When rutile germanium dioxide [P4_2/mnm, #136] (+3% shear strain between [001] and [110]) is calculated with r2SCAN meta-GGA, the total (electronic + ionic) dielectric constant is 13. Measurements on unstrained GeO2 (P42/mnm) find a static permittivity of 14.5 (single crystal, in the basal plane, infrared reflectance). When TiGaB [P-6m2] (+1% biaxial strain in the (0001) plane, other dimensions held) is calculated with HSE06 hybrid DFT, the calculated band gap is 0.0 eV. When NiRh2Ga3 [P4/mmm, #123] is calculated with DFT (PBEsol), the softest optical mode frequency at q = 0 (negative if unstable) is 81.68 cm^-1, the phonon-limited in-plane resistivity ρ_ab at 300 K is 24.00 μΩ cm, the c-axis resistivity due to electron-phonon scattering at 300 K is 31.56 μΩ cm, the total EPC strength λ is 0.523 and the average distance an electron travels between collisions at 300 K is 7.203 nm. When TeO2 (tellurium dioxide) [C2/c, #15] is calculated with BEEF-vdW (remark: doubtful: it relaxed to a cell whose proportions differ from the given one's by over 8%; without LO-TO splitting), the highest Γ-point phonon frequency is 646 cm^-1. Measurements on TeO2 (P41212) find a highest zone-centre phonon of 786 cm⁻¹ (at 85 K, by Raman scattering, on a single crystal). We ran PET-OMat-S+D3(BJ) (machine-learned potential) on Mg3NBi [Pm-3m, #221] and found that its polycrystalline shear modulus in the Voigt-Reuss-Hill approximation is 52.11 GPa, its modulus of elasticity (Hill average) is 128.2 GPa, its second-order elastic constant C11 is 134.6 GPa, its second-order elastic constant C12 is 51.64 GPa, its second-order elastic constant C44 is 60.71 GPa and its Poisson's ratio (Hill) is 0.230. When ZrIrCoAl [F-43m, #216] (+2.4% biaxial strain in the (001) plane, other dimensions held) is calculated with r2SCAN meta-GGA, the mean nearest-neighbour distance is 2.740 Å, the shortest center-to-vertex distance in the Ir coordination polyhedron is 2.740 Å and the distance from Ir to its farthest first-shell neighbor is 2.740 Å. When Cs2TeI4Cl2 [I4/mmm, #139] is calculated with r2SCAN meta-GGA (remark: doubtful: the cell and its end members may not have kept one structure), the enthalpy of mixing ΔH_mix from the Fm-3m end members Cs2TeI6 and Cs2TeCl6 is 18.30 meV/atom. When Ta5Pt [C2/m] is calculated with AM05, the calculated band gap is 0.0 eV. We ran r2SCAN+D3(BJ) on HfS2 (hafnium disulfide) [P6_3mc, #186] and found that its softest optical mode frequency at q = 0 (negative if unstable) is 18.89 cm^-1. We ran DFT (PBEsol) on LuMoO4Cl [P-1] (+1% biaxial strain in the (001) plane) and found that its V/N is 17 A^3/atom. When NbGa [Cmcm] is calculated with HSE12 (remark: without LO-TO splitting), the highest Γ-point phonon frequency is 308 cm^-1. When Ag4Zn2Al [I4/mmm] is calculated with HSE06 hybrid DFT, the density of states within about 0.2 eV of the Fermi energy is 0.288 states/eV per atom. We ran DFT (PBEsol) on Hf2ZrRh [P4/mmm] and found that its V/N is 19 A^3/atom. When Na2TiF6 (sodium hexafluorotitanate) [P-62m, #189] is calculated with r2SCAN meta-GGA (remark: without LO-TO splitting), the highest Γ-point phonon frequency is 519 cm^-1. When Cs3NaAu2AsP [Pm] is calculated with DFT (PBEsol) (remark: doubtful: it relaxed to a cell whose proportions differ from the given one's by over 8%), the orientationally averaged effective hole mass (harmonic average) is 0.623 m_0. When Li2GaBSe4 [I-4] is calculated with r2SCAN meta-GGA (remark: without LO-TO splitting), the highest Γ-point phonon frequency is 558 cm^-1.